DFT results

We ran GAM on the (100) surface of Ga5As2Sb3 (I-4m2) (6.3 Å film) and found that its computed Eg^dir is 0.288 eV. We ran HSE06+D3 on a nanosheet of orthorhombic SiAs₂ (Pbam) (thickness of 3 layers) and found that its computed Eg^dir is 1.829 eV. When the (100) surface of Ba2Cu2Cd2S5 (C2/m) (13.2 Å film) is calculated with HISS+SOC, the computed Eg^dir is 2.660 eV. As measured, bulk Ba2Cu2Cd2S5 (C2/m) has a band gap of 2.21 eV (UV-vis diffuse reflectance). We ran HSE06 on LuInO₃(001) (Pnma) (slab thickness = 10.8 Å) and found that its computed Eg^dir is 3.120 eV. When BiInO3 (R3c) is calculated with HSE06, the computed Eg^dir is 4.533 eV. We ran TM on PbSnSSe(010) (P2₁/m) (slab thickness = 8.4 Å) and found that its computed Eg^dir is 1.415 eV. When LaBiO₃(0001) (R3̄) (slab thickness = 9.9 Å) is calculated with HSE03, the computed Eg^dir is 1.801 eV. We ran HISS on Cd₄ZnSSe₄(112̄0) (R3m) (slab thickness = 8.4 Å) and found that its computed Eg^dir is 2.743 eV.